{"formula": "AlPO4", "sg": "I-4", "xc": "MACE-MPA-0 (machine-learned potential)", "mean atomic volume [Å³/atom]": 16, "experimental value": "volume = 12.94 Å³/atom (diffraction)"}
{"formula": "TiWN2", "sg": "No. 123", "xc": "WC", "density of electronic states g(E) within roughly 0.2 eV on either side of the Fermi level [states/eV per atom]": 0.556, "average band velocity magnitude at EF [10⁵ m/s]": 6.326}
{"formula": "Ca3CTe", "sg": "No. 221", "case": "-2.25% uniaxial strain along [001]", "xc": "PET-MAD-S 1.6 (machine-learned potential)", "lowest optical phonon frequency at Γ (imaginary shown as negative) [cm^-1]": 86.78}
{"formula": "θ-TaN", "sg": "P-6m2", "xc": "vdW-DF-cx", "remark": "without LO-TO splitting", "maximum zone-center phonon frequency (no LO-TO splitting) [cm^-1]": 557}
{"formula": "willemite-II Si3N4", "sg": "I-43d", "xc": "DFT-PBEsol", "lowest optical phonon frequency at Γ (imaginary shown as negative) [cm^-1]": 274.2, "ε∞ (isotropic average)": 4.688, "experimental value": "Si3N4 (phase not stated): electronic permittivity = 4"}
{"formula": "GeSi2", "sg": "P-3m1", "case": "-2% biaxial strain in the (0001) plane", "xc": "DFT-PBEsol", "E(ε) − E(0) [meV/atom]": 11.28, "average in-plane stress (tensile positive) [GPa]": -4.395}
{"formula": "wurtzite cadmium monosulfide", "sg": "No. 186", "case": "+0.75% biaxial strain in the (0001) plane", "xc": "DFT-PBE", "strain along the (0001) plane normal [%]": -0.681}
{"formula": "CaY2FeO6", "sg": "R-3", "xc": "DFT-PBEsol", "mean atomic volume [Å³/atom]": 12}
{"formula": "ScNi5", "sg": "No. 191", "case": "-2.4% uniaxial strain along [0001], other dimensions held", "xc": "DFT-PBEsol", "density of electronic states g(E) within roughly 0.2 eV on either side of the Fermi level [states/eV per atom]": 0.978, "spin polarization near EF [%]": -26.69, "maximum local spin moment [μB]": 0.372}
{"formula": "MgCdSSe", "sg": "No. 160", "case": "+1.2% uniaxial strain along [0001]", "xc": "DFT-PBEsol", "mean atomic volume [Å³/atom]": 25}
{"formula": "MgZn3O4", "sg": "Cm", "xc": "PBEsol+D3(BJ)", "remark": "doubtful: it includes the strain energy of another functional's geometry", "E − E(Pc ordering) [meV/atom]": -0.445}
{"formula": "TaVCo", "sg": "Amm2", "xc": "DFT-PBE", "a [Å]": 8.053, "lattice parameter b [Å]": 4.930, "unit cell dimension c [Å]": 8.375}
{"formula": "A15 vanadium-gallium", "sg": "No. 223", "xc": "SevenNet-l3i5 (machine-learned potential)", "mean atomic volume [Å³/atom]": 14}
{"formula": "Cs3RbF4", "sg": "No. 65", "case": "-1.5% uniaxial strain along [100]", "xc": "DFT-PBE", "E(ε) − E(0) [meV/atom]": 0.655, "uniaxial stress (tension positive) [GPa]": -0.374}
{"formula": "HfSi3O8", "sg": "No. 3", "case": "-1.5% biaxial strain in the (001) plane", "xc": "DFT-PBE", "longest O bond length in the first coordination shell [Å]": 2.027, "strain along the (001) plane normal [%]": 0.973}
{"formula": "SrCaCr4O8", "sg": "No. 71", "xc": "DFT-r2SCAN", "total magnetic moment per atom [μ_B/atom]": 0.9}
{"formula": "CsBa2PI2", "sg": "P-6m2", "xc": "DFT (LDA)", "elastic stiffness constant C33 [GPa]": 49.53, "elastic stiffness constant C44 [GPa]": 16.36, "polycrystalline Poisson's ratio ν (Hill average)": 0.295, "aggregate compressional wave velocity VP [km/s]": 2.978, "polycrystalline transverse sound velocity [km/s]": 1.606, "θD from elastic constants [K]": 155.4}
{"formula": "R8 elemental silicon", "sg": "No. 148", "case": "-1% biaxial strain in the (0001) plane", "xc": "SCC-DFTB (tight binding)", "lowest optical phonon frequency at Γ (imaginary shown as negative) [cm^-1]": 129.3}
{"formula": "Si6C4SnGe", "sg": "No. 1", "xc": "PET-OMat-S (machine-learned potential)", "remark": "without LO-TO splitting", "maximum zone-center phonon frequency (no LO-TO splitting) [cm^-1]": 748}
{"formula": "Si7C", "sg": "No. 156", "xc": "TPSS", "density of electronic states g(E) within roughly 0.2 eV on either side of the Fermi level [states/eV per atom]": 0.082}
{"formula": "Ir2PtPdSi4", "sg": "No. 6", "xc": "DFT-PBEsol", "density of electronic states g(E) within roughly 0.2 eV on either side of the Fermi level [states/eV per atom]": 0.147}
{"formula": "Al2ScIn3N6", "sg": "No. 5", "xc": "PET-MAD-S 1.6 (machine-learned potential)", "remark": "without LO-TO splitting", "maximum zone-center phonon frequency (no LO-TO splitting) [cm^-1]": 693}
{"formula": "Ag", "sg": "Fm-3m", "case": "-2% uniaxial strain along [001]", "xc": "PET-OMat-S (machine-learned potential)", "mean atomic volume [Å³/atom]": 18, "experimental value": "unstrained Ag (Fm-3m): volume = 16.87 Å³/atom (diffraction)"}
{"formula": "α-copper indium selenide", "case": "+1% biaxial strain in the (001) plane", "xc": "PET-OMat-S (machine-learned potential)", "mean atomic volume [Å³/atom]": 26, "experimental value": "unstrained CuInSe2 (I-42d): volume = 24.29 Å³/atom (diffraction)"}